Crystal; Symmetry; Case; lab value; Theory; Remark; Result
ordered Sr0.75Ca0.25Zn; P4/mmm, tetragonal; W_Ca, sublattice concentration 1/4; -; PBEsol; -; density of states within about 0.4 eV of the Fermi level 0.718 states/eV per atom
TaWSSe3; Cm, monoclinic; Br_Se (site 1 of 6), sublattice concentration 1/12; -; r2SCAN; -; density of states within about 0.4 eV of the Fermi level 0.230 states/eV per atom
NaCu2H2Se2O10; C2/m, monoclinic; V_Cu^×, supercell of 34 atoms; -; r2SCAN; -; "mean outward shift of the defect site's first shell of neighbours 0.208 Å; largest shift of a host atom 0.333 Å"
Nb5C4N; R-3m; Se substituting for N, 1 in 4; -; HSE06; -; density of states within about 0.4 eV of the Fermi level 0.291 states/eV per atom
CaPb3; Pm-3m, cubic; -; -; PBEsol; doubtful; density of states within about 0.4 eV of the Fermi level 0.475 states/eV per atom
(11-20) CsIBr2 surface; R-3m, rhombohedral; thickness t = 12.8 Å; -; r2SCAN; -; ionization energy 6.13 eV
Ti4Co3IrRh4; P2/c, monoclinic; -; -; r2SCAN; -; density of states within about 0.4 eV of the Fermi level 0.774 states/eV per atom
SnTeS4; -; 2D sheet; -; r2SCAN; -; electron affinity 5.11 eV
(100) TiMo8 surface; C2/m, monoclinic; thickness t = 6.0 Å; -; HSE06; doubtful: it includes the strain energy of another functional's geometry; surface energy 3.52 J/m²
ordered In0.25Ga0.5Al0.25As; I-4, tetragonal; -; -; r2SCAN; -; volume 24.1 Å³ per atom
Al5P2Sb3; R3m; neutral P vacancy (site 1 of 2), 70-atom cell, from the pure elements; -; MACE-MPA-0 (machine-learned potential); -; formation energy 2.67 eV
LaRu2AlO6; Pmn21; -; -; r2SCAN; -; density of states within about 0.4 eV of the Fermi level 0.586 states/eV per atom
(0001) Sc3S2 surface; R-3c, rhombohedral; thickness t = 5.8 Å; -; r2SCAN+D3(BJ); -; work function 4.28 eV
Cs2RuCl6; Fm-3m; (110) surface, 3.6 Å film; -; r2SCAN+D3(BJ); -; magnetic moment 0.22 μB per atom
Al2B3N5; I-4m2; In substituting for B (site 2 of 2), 16.7% In; -; HSE06; -; "computed widest gap near the Fermi level 3.740 eV; computed gap between filled and empty levels 3.740 eV"
MnFe4Co3; R-3m, rhombohedral; V_Mn^×, supercell of 32 atoms; -; PBEsol; doubtful; net spin moment of the cell 66.89 μB
Mg2Cu3Zn; P63/mmc, hexagonal; Zn_Cu^×, 36-atom supercell, referenced to the pure elements; -; r2SCAN+D4; -; formation energy -0.23 eV
Y4CoCu3; Pmm2, orthorhombic; Fe_Cu (site 3 of 3), sublattice concentration 1/12; -; r2SCAN; -; substitution energy 1.54 eV
Ba3InS4Cl; I4/mcm; -; a = 8.361, c = 14.381 Å (296 K, diffraction); r2SCAN; -; "lattice constant a 8.406 Å; lattice constant c 14.50 Å"
Ba3Cr2O8; R-3m, rhombohedral; W_Cr, sublattice concentration 1/4; -; PBEsol; -; "density of states within about 0.4 eV of the Fermi level 0.296 states/eV per atom; spin polarisation near the Fermi level 99.12 %; net spin moment of the cell 4 μB; largest spin moment on one atom 1.056 μB"
Mo5Ge3C; P63/mcm, hexagonal; N_C, sublattice concentration 1/4; -; HISS; -; density of states within about 0.4 eV of the Fermi level 0.448 states/eV per atom
(010) BaScAuSe3 surface; P21/m, monoclinic; thickness t = 10.2 Å; -; LDA; -; electron affinity 4.25 eV
Sc3Ni3Li2ZnAl3; Imm2, orthorhombic; -; -; r2SCAN; -; volume 14.5 Å³ per atom
Sn5Ge3Si4; P3m1, trigonal; V_Si^× (site 1 of 4), supercell of 36 atoms; -; r2SCAN; -; largest shift of a host atom 2.278 Å
ZnSnO3; Pnc2, orthorhombic; -; -; PBEsol; -; "hole mass (harmonic mean over directions) 1.545 m_e; shear modulus (Hill average) 62.10 GPa; Young's modulus (Hill average) 166.3 GPa; Poisson's ratio (Hill average) 0.339; longitudinal speed of sound in a polycrystal 6.047 km/s"
(100) Ba4AsBr5 surface; Immm, orthorhombic; thickness t = 9.7 Å; -; WC; -; computed smallest direct gap 1.217 eV
Sn3Si13; Cm; neutral Si vacancy (site 12 of 13), 48-atom cell; -; PBEsol; -; largest shift of a host atom 2.050 Å
CsHO; Pnma, orthorhombic; Rb_Cs, sublattice concentration 1/16; -; HSE06; -; "lattice constant a 4.498 Å; lattice constant b 4.387 Å; lattice constant c 11.69 Å; mean distance from the doped site to its 11 nearest neighbours 3.137 Å; change in volume per atom -0.842 %"
CsCl-type PdIn; -; Mg_In, sublattice concentration 1/16; -; r2SCAN; -; "lattice constant a 3.265 Å; mean distance from the doped site to its 8 nearest neighbours 2.832 Å; change in volume per atom -0.690 %"
(10-11) MgBe2P2 surface; P-3m1, trigonal; thickness t = 14.0 Å; -; SOGGA; -; electron affinity 3.36 eV
Pt2CuS4; P-1, triclinic; I_S (next to 2 Cu and 2 Pt), sublattice concentration 1/24; -; r2SCAN+D3(BJ)+SOC; doubtful: it includes the strain energy of another functional's geometry; substitution energy 1.15 eV
CoCuIn2; P6/mmm, hexagonal; Cu_In^× (next to 6 Co), 36-atom supercell, referenced to the pure elements; -; r2SCAN+rVV10; -; formation energy 1.52 eV